Computed values

1. rhombohedral B3GaN3Sb [R3m]: PET-OMat-S (machine-learned potential) (remark: without LO-TO splitting) highest optical phonon frequency at Γ 1250 cm⁻¹
2. InAlSb2 [P-4m2], at 8 GPa: PBEsol (remark: without LO-TO splitting) highest optical phonon frequency at Γ 353 cm⁻¹
3. tetragonal MgHgZn2Te4 (magnesium mercury zinc telluride) [P-4m2], under uniaxial strain of -2.25% in the [100] direction: PBE (remark: without LO-TO splitting) highest optical phonon frequency at Γ 275 cm⁻¹
4. CoWSi2 [P4/mmm]: PBE (remark: without LO-TO splitting) highest optical phonon frequency at Γ 405 cm⁻¹
5. rhombohedral AgAlSSe [R3m], (0001)-plane biaxial strain: +3%: PET-OMAD-S+D3(BJ) (machine-learned potential) (remark: without LO-TO splitting) highest optical phonon frequency at Γ 513 cm⁻¹
6. GeSb2S2Te2 [Imm2]: PET-OMat-S (machine-learned potential) (remark: without LO-TO splitting) highest optical phonon frequency at Γ 313 cm⁻¹
7. tetragonal Cs2SnPbI6 (cesium tin lead iodide) [P4/mmm]: PET-MAD-S 1.6 (machine-learned potential) (remark: without LO-TO splitting) highest optical phonon frequency at Γ 123 cm⁻¹
8. NbP [Fm-3m]: WC (remark: without LO-TO splitting) highest optical phonon frequency at Γ 296 cm⁻¹ [experiment: NbP (I41md): highest zone-centre phonon 391 cm⁻¹ (single crystal, Raman at room temperature)]
9. orthorhombic Mn2HgTe3 (manganese mercury telluride) [Imm2]: PET-OMat-S (machine-learned potential) (remark: not the ground state; without LO-TO splitting) highest optical phonon frequency at Γ 180 cm⁻¹
10. orthorhombic intermetallic TaMoIrCo5 [Amm2]: SevenNet-0 (machine-learned potential) (remark: without LO-TO splitting) highest optical phonon frequency at Γ 241 cm⁻¹
11. CdCl2-type nickel chloride [R-3m], (0001)-plane biaxial strain: -1%: rev-vdW-DF2 (remark: without LO-TO splitting) highest optical phonon frequency at Γ 263 cm⁻¹
12. monoclinic Bi2NbS14SbY4 [C2/m]: SevenNet-0 (machine-learned potential) (remark: without LO-TO splitting) highest optical phonon frequency at Γ 376 cm⁻¹